Simulation summary

Q: What does SCAN give for WS3 (P4/nmm) (remark: doubtful: it includes the strain energy of another functional's geometry)?
A: The formation energy from the elements is -0.07 eV atom⁻¹.

Q: What does PBE give for 4H-SiC ((10-10)-plane biaxial strain: -1.5%, cell clamped out of plane)?
A: The calculated band gap is 2.17 eV.
As measured, unstrained SiC (4H, P63mc) has a band gap of 3.26 eV (below 5 K).

Task: estimate the PBEsol result for Co2NiCu2 (R3m) (-1% biaxial strain in the (0001) plane).
Answer: mean density of states in a window of roughly ±0.2 eV centred on E_F 0.749 states/eV per atom, spin polarization around the Fermi energy -53.53 %, maximum local spin moment 1.595 μB, strain-induced change in total energy 3.173 meV per atom and average in-plane stress (tensile positive) -4.760 GPa

Q: What does HSE06 give for TiHfMgBaO6 (F-43m)?
A: The calculated band gap is 2.87 eV.

Q: What does PET-OMAD-S (machine-learned potential) give for soda niter (NaNO3) (biaxial ε_∥ = +2.4%, (0001) plane)?
A: The strain-induced change in total energy is 2.694 meV per atom and the average in-plane stress (tensile positive) is 1.422 GPa.

Q: What does PBEsol give for Fe4PtNi3 (I4/mmm)?
A: The ρ is 10.71 g cm⁻³, the average nearest-neighbour interatomic distance is 2.524 Å, the unit cell dimension a is 5.049 Å, the lattice parameter c is 7.234 Å and the average of the 12 shortest interatomic distances from the Pt site is 2.536 Å.

Q: What does PET-MAD-S 1.6+D3(BJ) (machine-learned potential) give for TaNbSb2 (Imm2)?
A: The formation energy from the elements is -0.10 eV atom⁻¹.

Q: What does PBEsol give for InTl2GaSe4 (P2/m) (+1.5% biaxial strain in the (001) plane)?
A: The first-shell In bond distance (max.) is 2.778 Å and the strain perpendicular to the (001) plane is -1.129 %.

Q: What does MACE-MPA-0+D3(BJ) (machine-learned potential) give for AlGaSc3N5 (I4mm) (biaxial ε_∥ = -0.75%, (001) plane)?
A: The strain-induced change in total energy is 1.496 meV per atom and the average in-plane stress (tensile positive) is -3.085 GPa.

Q: What does revPBE+D3(BJ) give for ordered GaP0.5Sb0.5 (R3m) (same cell size and shape as In2PSb)?
A: The mean density of states in a window of roughly ±0.2 eV centred on E_F is 0.083 states/eV per atom.

Task: estimate the PBEsol result for Al5InAs6 (P3m1) (remark: doubtful).
Answer: ε_∞ (isotropic average) 10.21 and long-wavelength refractive index n_∞ averaged over polarisation directions 3.195

Q: What does PBEsol give for CrCuO2 (C2/m) (ε_[001] = +2.4%, uniaxial)?
A: The maximum local spin moment is 2.641 μB, the strain-induced change in total energy is 3.991 meV per atom and the uniaxial stress (tension positive) is 5.627 GPa.
In the lab, CrCuO2 (R-3m) shows an ordered moment of 2.8 μB (for Cr, give or take 0.2, the largest moment of an elliptical helix, at 5 K, by neutron diffraction, on a single crystal).

Task: estimate the optB88-vdW result for WVGe2Si2 (P4/mmm) (biaxial ε_∥ = -2%, (001) plane).
Answer: mean density of states in a window of roughly ±0.2 eV centred on E_F 0.353 states/eV per atom, strain-induced change in total energy 13.01 meV per atom and average in-plane stress (tensile positive) -7.362 GPa

Task: estimate the PBE result for InCuO (Cmme) (remark: doubtful: it relaxed to a cell whose proportions differ from the given one's by over 8%).
Answer: V/N 19.1 Å^3/atom

Q: What does MS2 give for AlGa2BAs4 (Pm) ([100] axis strained by +1.5%, remaining dimensions unchanged)?
A: The calculated direct band gap is 0.945 eV.

Q: What does r2SCAN+D3(BJ) give for MoO2 (Fm-3m)?
A: The V/N is 9.9 Å^3/atom.
Experimentally, MoO2 (P21/c) has a volume of 10.83 Å³/atom (diffraction).

Q: What does PBE+U give for Co2Ba3O5 (Immm)?
A: The formation energy from the elements is -2.24 eV atom⁻¹.

Task: estimate the SevenNet-0 (machine-learned potential) result for PbAuYMg (F-43m) ((001)-plane biaxial strain: +2%, cell clamped out of plane).
Answer: wavenumber of the lowest-lying optical phonon at the Brillouin zone centre (negative if imaginary) 40.97 cm⁻¹

Task: estimate the PBE result for Ni3La4O8 (I4/mmm) (biaxial ε_∥ = +1%, (001) plane).
Answer: V/N 14.0 Å^3/atom
As measured, unstrained Ni3La4O8 (I4/mmm) has a volume of 13.72 Å³/atom (diffraction).

Q: What does PBE+D3(BJ) give for FeSbS4 (Cm) (shear strain of +6.75% between the [010] and [001] directions)?
A: The average nearest-neighbour interatomic distance is 2.447 Å, the shortest Fe–neighbor distance in the first coordination shell is 2.303 Å and the first-shell Fe bond distance (max.) is 2.328 Å.

Task: estimate the PBEsol result for Al8Cu3Pt (C222) (biaxial ε_∥ = -0.75%, (001) plane).
Answer: first-shell Pt bond distance (max.) 2.616 Å and strain perpendicular to the (001) plane 0.623 %

Q: What does PBE+D3(BJ) give for SbGaSe2Te (Pm) (ε_[100] = +1.5%, uniaxial)?
A: The unit cell dimension a is 7.013 Å, the lattice parameter b is 3.900 Å, the lattice parameter c is 9.603 Å, the ρ is 6.208 g cm⁻³, the average nearest-neighbour interatomic distance is 2.735 Å and the shortest Ga–neighbor distance in the first coordination shell is 2.571 Å.

Task: estimate the PET-OMAD-S (machine-learned potential) result for K3Cl2Br (I4/mmm).
Answer: V/N 32.1 Å^3/atom

Q: What does PBE give for Pt2CuAl (P4/mmm) (+0.5% biaxial strain in the (100) plane)?
A: The mean density of states in a window of roughly ±0.2 eV centred on E_F is 0.202 states/eV per atom, the mean Fermi velocity ⟨v_F⟩ is 5.788 10⁵ m/s, the strain-induced change in total energy is 0.581 meV per atom and the average in-plane stress (tensile positive) is 1.369 GPa.